| formula | symmetry | system | method | remark | atomic volume [Å3/atom] | expt. |
|---|---|---|---|---|---|---|
| Mg7Zn | P-6m2 | - | HSE06 | - | 21.6 | - |
| LaPdSi2 | Cmcm | +1.5% biaxial strain in the (001) plane | CHGNet 0.3.0 (machine-learned potential) | - | 20.0 | - |
| Nb3Ru4Al | R-3m | - | HSE06 | - | 14.9 | - |
| r-TiAl2 | - | under 15 GPa | EAM (force field) | - | 15.2 | TiAl2 (Cmmm) at ambient pressure: volume 16.09 Å³/atom (diffraction) |
| C4O2Se4 | P21/c | +0.75% biaxial strain in the (010) plane | r²SCAN+D4 | - | 19.4 | - |
| Y4SeS2 | R-3m | - | LDA | - | 22.5 | - |
| Pt3Cu7 | Amm2 | - | PBEsol | - | 12.6 | - |
| laitakarite (Bi4Se3) | - | - | r²SCAN | - | 31.7 | volume 30.08 Å³/atom (diffraction) |
| In4AlP3SbAs | P1 | - | PBEsol | - | 26.5 | - |
| Cd5HgS3TeSe2 | Cm | (001) biaxial strain, ε = -1.6% | HSE06 | - | 27.9 | - |
| C12H10Cl2CdN2O4 | P-1 | - | r²SCAN+D3(BJ) | - | 10.9 | - |
| SiO2 | P212121 | +1% biaxial strain in the (010) plane | PET-OMAD-S (machine-learned potential) | - | 15.2 | unstrained SiO2 (P3221): volume 12.56 Å³/atom (298 K, diffraction) |
| LaB4C4 | P-6m2 | (0001) biaxial strain, ε = +2.4% | PBEsol | - | 13.3 | - |
| GePbC2 | P3m1 | - | PBEsol | - | 15.1 | - |
| C2H8Cl2N4Te2Zn | P-1 | - | MACE-MPA-0+D3(BJ) (machine-learned potential) | - | 15.5 | - |
| MgAg2SnSe4 | I-42m | (110) biaxial strain, ε = -1.5% | HSE06 | - | 27.1 | - |
| SO2 | Fm-3m | - | vdW-DF2 | - | 11.3 | SO2 (Aea2): volume 18.45 Å³/atom (143 K, diffraction) |
| SrCaFe2O4 | I4/mmm | - | PBEsol | - | 12.1 | - |
| TiV2W | Immm | - | SG4 | - | 14.5 | - |
| dialuminium titanium pentaoxide | Pnnm | (010) biaxial strain, ε = +1% | HSE06 | - | 11.8 | - |
| KInSe2 | I-42d | - | LDA | doubtful: it relaxed to a cell whose proportions differ from the given one's by over 8% | 30.2 | KInSe2 (C2/c): volume 31.17 Å³/atom (diffraction) |
| Ag2HgSiS3Te | Cm | (010) biaxial strain, ε = -2% | PET-OMAD-S (machine-learned potential) | - | 23.0 | - |
| InNaO | Pmmm | under 2.5 GPa | r²SCAN | - | 15.7 | - |
| Sb4S3 | R-3m | - | LDA | - | 24.9 | - |
| HfCoGe | Pnma | (001) biaxial strain, ε = -1.2% | r²SCAN | - | 14.7 | - |
| Mg3Y3PtCu2 | P-62m | under 8 GPa | SevenNet-l3i5 (machine-learned potential) | doubtful: it relaxed to a cell whose proportions differ from the given one's by over 8% | 19.5 | - |
| Fe4Ni8In3Ga | Pm-3m | - | PBEsol | - | 12.5 | - |
| Cu5PtNi2 | I4/mmm | - | rev-vdW-DF2 | - | 11.9 | - |
| Ba2InBiP | P21/m | under 0.5 GPa | PBEsol | - | 34.8 | - |
| W2Ru4IrPt | C2 | C2-type ordering | PBEsol | - | 14.1 | - |
| V7AlN2 | Fm-3m | - | HSE06 | - | 11.7 | - |
| Hg4Sn2S3Te3 | P3m1 | - | r²SCAN | - | 25.5 | - |